Computed values

Crystal  Symmetry  System  Functional  Result  experiment
cubic U4Na3O12  Im-3, No. 204  (1 1 0) facet  r2SCAN  surface energy 0.9 J/m2  -
orthorhombic Sr2OCl2  Ibam, No. 72  -  DD-r2SCANH with spin-orbit coupling  theoretical Eg 6.7 eV  -
monoclinic In2Te2Se  Cc, No. 9  -  r2SCAN+rVV10  density 5.59 g cm⁻³; energy relative to the most stable decomposition products 9 meV atom⁻¹; cohesive energy (E_coh) 3.10 eV/atom  -
Ba3P14  P21/c  -  r2SCAN+rVV10  mean atomic volume 25 Å^3/atom  volume = 24.94 Å³/atom (diffraction)
orthorhombic IrW5Ta6  Immm, No. 71  -  r2SCAN+rVV10  density 18.41 g cm⁻³; energy relative to the most stable decomposition products 17 meV atom⁻¹; cohesive energy (E_coh) 8.54 eV/atom; DOS at the Fermi level 0.42 per eV per atom  -
orthorhombic ZnNi9Sr2  Cmmm, No. 65  -  r2SCAN  max. atomic moment 0.65 μB; magnetization 0.25 T; magnitude of the spin polarisation of the Fermi-level density of states 64 %; FM stabilisation energy against the most favourable competing order 31 meV per magnetic atom  -
AgGa5Se4S4  P-42m  -  r2SCAN  magnetization M 0.0 Bohr magnetons per atom  -
tetragonal Bi2InSr  P4/nmm, No. 129  -  r2SCAN+rVV10  mean atomic volume 32 Å^3/atom  -